Within PBEsol, trigonal Al2NP (#156) ((10-10)-plane biaxial strain: +2.4%) is found to have a minimum optical phonon frequency ω_min at the Γ point (imaginary modes negative) of 144.4 cm^-1.

Within PBE, trigonal YAl4BN6 (#156) (at a pressure of 3 GPa) is found to have a calculated lowest direct bandgap of 2.770 eV.

SiO2 (P6222) (-0.75% uniaxial strain along [0001]) was studied in PET-MAD-S 1.6 (machine-learned potential), where its volume equals 13.7 Å³/atom. In experiments on unstrained SiO2 (P6222), the volume is 13.23 Å³/atom (diffraction).

Within HSE06, cubic Ba2MnMoO6 (barium manganese molybdenum oxide) (#225) ((001)-plane biaxial strain: +1.5%) is found to have a calculated band-gap energy of 0.25 eV.